Calculated properties

crystal & symmetry & case & method & V/N [Å³/atom] & measured \\
\hline
C₂H₄N₄ & P2₁/c & pressure: 1.5 GPa & r2SCAN+rVV10 & 9 & C2H4N4 (P21/c) at ambient pressure: volume = 10.71 Å³/atom (200 K, diffraction) \\